DFT results

| crystal | symmetry | case | theory | remark | result | measured |
|---|---|---|---|---|---|---|
| polar o-Hf0.5Zr0.5O2 co-doped on the cation sublattice with Ca (6.25%) and W (6.25%) | - | cell and ions relaxed to zero stress, single Hf14Zr14Ca2W2O64 SQS cell | DFT (LDA) | not checked against measurements | a lattice parameter 5.197 angstrom; b-axis lattice parameter 5.003 angstrom; unit-cell parameter c 5.024 angstrom | - |
| wurtzite BeO with Zn on 4.17% of the cation sites | - | stress-free, one quasi-random Be46Zn2O48 cell | DFT-PBEsol | not checked against measurements | a lattice parameter 2.715 angstrom; unit-cell parameter c 4.410 angstrom | - |
| HfOsSi | Ima2, orthorhombic | c < a < b setting | DFT-r2SCAN | - | unit-cell parameter a 7.382 angstrom; unit-cell parameter b 11.429 angstrom; c-axis length 6.635 angstrom | - |
| wz-Al0.83Sc0.17N with a cation-site In concentration of 4.17% | - | cell and ions relaxed to zero stress, single Al38Sc8In2N48 SQS cell | DFT-PBEsol | not checked against measurements | a lattice parameter 3.200 angstrom; unit-cell parameter c 5.045 angstrom | - |
| perovskite phase of CaTiO3 | - | (001) film at +3% biaxial strain, space group Pmn21, pseudocubic axes a ≤ b | r2SCAN+rVV10 | not checked against measurements | unit cell parameter a 3.923 angstrom; unit cell parameter b 3.923 angstrom; c-axis length 3.741 angstrom; formula-unit volume 57.57 Å^3; ⟨B–X–B⟩ angle (B = octahedral cation, X = bridging anion) 153.9 ° | - |
| layered hexagonal (held flat) Al0.67Sc0.33N with Hf on 12.5% of the cation sites and compensating vacancies on 4.17% of the cation sites | - | stress-free, one quasi-random Al24Sc16Hf6N48 cell | DFT-PBEsol | not checked against measurements | a lattice parameter 3.494 angstrom; unit-cell parameter c 4.350 angstrom | - |
| RhSn | P213 | - | DFT-r2SCAN | - | unit-cell parameter a 5.154 angstrom | a = 5.13 Å (powder XRD) |
| SrPd5 | P6/mmm | - | DFT-r2SCAN | - | unit-cell parameter a 5.4112 angstrom; c-axis length 4.3923 angstrom | a = 5.41, c = 4.42 Å (quoted from Pearson's handbooks) |
| cubic rocksalt (B1) Al0.67Sc0.33N with 12.5% gadolinium substitution on the cation sublattice | - | cell and ions relaxed to zero stress, single Al26Sc16Gd6N48 SQS cell | r2SCAN+rVV10 | not checked against measurements | a lattice parameter 4.379 angstrom | - |
| perovskite SrTiO3/CaHfO3 (111) superlattice | - | 1 and 1 cation planes in turn, stress-free, space group Pc, pseudocubic axes a ≤ b ≤ c | DFT (LDA) | not checked against measurements | unit cell parameter a 3.893 angstrom; unit cell parameter b 3.909 angstrom; c-axis length 3.909 angstrom; formula-unit volume 59.48 Å^3; ⟨B–X–B⟩ angle (B = octahedral cation, X = bridging anion) 154.5 °; greatest deviation of any interaxial angle from 90° 0.8 ° | - |
| 8-formula-unit BaTiO3 perovskite supercell with 1 Zr substituted for Ti | - | R3m, cell relaxed at zero pressure, pseudocubic frame with a ≤ b ≤ c | r2SCAN+rVV10 | not checked against measurements | unit cell parameter a 4.033 angstrom; unit cell parameter b 4.033 angstrom; c-axis length 4.033 angstrom; formula-unit volume 65.59 Å^3; ⟨B–X–B⟩ angle (B = octahedral cation, X = bridging anion) 172.6 °; greatest deviation of any interaxial angle from 90° 0.1 ° | - |
| the 180° domain wall on (10-10) in wurtzite Al0.750Y0.250N | - | the zigzag inversion boundary IDB*, one random arrangement of 216 sites | r2SCAN+rVV10 | - | single-domain lattice constant a 3.292 angstrom; c-axis lattice constant of the single-domain state 5.100 angstrom | - |
| Al0.67Sc0.33N in the flat-layer P6_3/mmc-type hexagonal structure (planarity imposed), 16.7% of cation sites occupied by B | - | epitaxially strained to the (0001) plane of the wurtzite phase at -2% biaxial strain, single Al24Sc16B8N48 SQS | DFT-PBEsol | not checked against measurements | a lattice parameter 3.158 angstrom; unit-cell parameter c 4.828 angstrom | - |
| In-doped wurtzite AlN (8.33% of cations replaced), dopants in full columns along [0001] | - | σ = 0, Al44In4N48 supercell | DFT-r2SCAN | not checked against measurements | a lattice parameter 3.142 angstrom; unit-cell parameter c 5.042 angstrom | - |
| layered hexagonal (held flat) ZnO with Mg on 75% of the cation sites | - | stress-free, one quasi-random Mg36Zn12O48 cell | r2SCAN+rVV10 | not checked against measurements | a lattice parameter 3.467 angstrom; unit-cell parameter c 4.225 angstrom | - |
| layered hexagonal (held flat) AlN with Gd on 33.3% of the cation sites | - | stress-free, one quasi-random Al32Gd16N48 cell | DFT-PBEsol | not checked against measurements | a lattice parameter 3.540 angstrom; unit-cell parameter c 4.606 angstrom | - |
| layered hexagonal (held flat) Zn0.67Mg0.33O with Be on 8.33% of the cation sites | - | stress-free, one quasi-random Zn28Mg16Be4O48 cell | DFT-r2SCAN | not checked against measurements | a lattice parameter 3.375 angstrom; unit-cell parameter c 4.412 angstrom | - |
| wurtzite-type AlN with lithium substituted on 12.5% and silicon on 25% of the cation sites | - | cell and ions relaxed to zero stress, single Al30Si12Li6N48 SQS cell | r2SCAN+rVV10 | not checked against measurements | a lattice parameter 3.072 angstrom; unit-cell parameter c 4.925 angstrom | - |
| Ruddlesden-Popper Sr2TiO4 | - | (001) film at +3% biaxial strain, space group Aea2, the ideal Ruddlesden-Popper cell's axes a ≤ b | DFT (LDA) | not checked against measurements; functionals give different space groups | unit cell parameter a 3.949 angstrom; unit cell parameter b 3.949 angstrom; c-axis length 12.121 angstrom; formula-unit volume 94.53 Å^3; ⟨B–X–B⟩ angle (B = octahedral cation, X = bridging anion) 175.7 ° | - |
| wurtzite Ga0.75Sc0.25N with Lu on 12.5% of the cation sites | - | stress-free, one quasi-random Ga30Sc12Lu6N48 cell | DFT-r2SCAN | not checked against measurements | a lattice parameter 3.351 angstrom; unit-cell parameter c 5.200 angstrom | - |
| 4-formula-unit SrTiO3 perovskite supercell with 1 Hf substituted for Ti | - | (110) film coherently strained to SrRuO3, space group P1, pseudocubic axes with a ≤ b | DFT (LDA) | not checked against measurements; for one orientation of the dopants | unit cell parameter a 3.888 angstrom; unit cell parameter b 3.908 angstrom; c-axis length 3.864 angstrom; formula-unit volume 58.70 Å^3; ⟨B–X–B⟩ angle (B = octahedral cation, X = bridging anion) 164.9 °; greatest deviation of any interaxial angle from 90° 1.0 ° | - |
| rutile TiO2 | - | (100) film strained 50% of the way to the lattice of WO2, space group Pnnm, the ideal rutile cell's axes | DFT (LDA) | not checked against measurements | unit cell parameter a 4.508 angstrom; unit cell parameter b 4.706 angstrom; c-axis length 2.837 angstrom; formula-unit volume 30.09 Å^3 | - |
| wurtzite-type GaN with strontium substituted on 25% and zirconium on 25% of the cation sites | - | cell and ions relaxed to zero stress, single Ga24Sr12Zr12N48 SQS cell | r2SCAN+rVV10 | not checked against measurements | a lattice parameter 3.504 angstrom; unit-cell parameter c 5.367 angstrom | - |
| rutile-type TiO2 | - | (110) film at +1% biaxial strain, space group Imma, the ideal rutile cell's axes a ≤ b | DFT (LDA) | not checked against measurements | unit cell parameter a 4.564 angstrom; unit cell parameter b 4.564 angstrom; c-axis length 2.948 angstrom; formula-unit volume 30.70 Å^3; greatest deviation of any interaxial angle from 90° 0.8 ° | - |